Calculated properties

Task: estimate the GGA-PBE result for Sc2LuAlO6 (#146).
Answer: mass density 5.599 g/cm^3, ⟨dNN⟩ 2.007 Å, unit-cell edge length a 5.301 Å, unit cell dimension c 14.18 Å and mean bond length between the Lu site and its 3 nearest neighbours 2.130 Å

Task: estimate the GGA-PBE result for CuAu-I ordered In0.5Ga0.5As.
Answer: mass density 5.223 g/cm^3, ⟨dNN⟩ 2.553 Å, unit-cell edge length a 4.210 Å, unit cell dimension c 5.997 Å and d_min(Ga–any atom) 2.519 Å

Q: What does GGA-PBEsol give for ordered BaZr0.5Ti0.5O3 (#225) (+0.8% (110) biaxial strain)?
A: The mass density is 6.197 g/cm^3, the ⟨dNN⟩ is 2.172 Å, the shortest center-to-vertex distance in the O coordination polyhedron is 1.980 Å, the maximum distance from O to its first-shell neighbors is 2.110 Å and the strain along the (110) plane normal is -0.525 %.

Task: estimate the GGA-PBEsol result for SrSnTi2O6 (#123).
Answer: mass density 5.563 g/cm^3, ⟨dNN⟩ 2.110 Å, unit-cell edge length a 3.901 Å, unit cell dimension c 7.808 Å and mean bond length between the Ti site and its 6 nearest neighbours 1.951 Å

Task: estimate the GGA-PBEsol result for MnPdF4 (Cmmm) (spins alternating (010) planes).
Answer: mass density 4.971 g/cm^3 and ⟨dNN⟩ 2.010 Å

Measurements on FeTe2 (Pa-3) find a = 6.294 Å. Measurements on FeTe2 (frohbergite, Pnnm) find a density of 8.094 g/cm³ (X-ray).
Q: What does GGA-PBEsol give for pyrite-type FeTe2 (Pa-3)?
A: The mass density is 8.761 g/cm^3, the ⟨dNN⟩ is 2.548 Å, the unit-cell edge length a is 6.178 Å and the mean bond length between the Te site and its 4 nearest neighbours is 2.621 Å.

Task: estimate the GGA-PBEsol result for SrSc2ZrO6 (I-42m).
Answer: mass density 4.926 g/cm^3, ⟨dNN⟩ 2.129 Å, unit-cell edge length a 5.510 Å, unit cell dimension c 8.101 Å and mean bond length between the Sr site and its 20 nearest neighbours 3.081 Å

Q: What does GGA-PBEsol give for Mg3Hg3S4Se2 (#8)?
A: The mass density is 6.364 g/cm^3, the ⟨dNN⟩ is 2.505 Å, the unit-cell edge length a is 13.24 Å, the lattice constant b is 3.854 Å, the unit cell dimension c is 10.67 Å and the lattice parameter β (conventional cell) is 112.9 °.

Q: What does GGA-PBE give for HfSiC2 (#156)?
A: The mass density is 7.221 g/cm^3, the ⟨dNN⟩ is 1.993 Å, the unit-cell edge length a is 3.324 Å, the unit cell dimension c is 16.63 Å and the mean bond length between the Hf site and its 4 nearest neighbours is 2.130 Å.

Task: estimate the r²SCAN result for Pb3ZnS2Se2 (#8).
Answer: mass density 5.946 g/cm^3, ⟨dNN⟩ 2.571 Å, unit-cell edge length a 14.90 Å, lattice constant b 4.077 Å, unit cell dimension c 9.722 Å and lattice parameter β (conventional cell) 120.7 °

Q: What does GGA-PBE give for Tl2Na2PBr (#99)?
A: The mass density is 5.172 g/cm^3, the ⟨dNN⟩ is 2.913 Å, the unit-cell edge length a is 4.942 Å, the unit cell dimension c is 7.435 Å and the average distance from the Tl site to its first coordination shell is 3.763 Å.

Q: What does GGA-PBEsol give for CaSi6N8 (#44)?
A: The mass density is 3.021 g/cm^3, the ⟨dNN⟩ is 1.763 Å, the unit-cell edge length a is 7.918 Å, the lattice constant b is 9.248 Å, the unit cell dimension c is 4.814 Å and the mean bond length between the Ca site and its 2 nearest neighbours is 2.367 Å.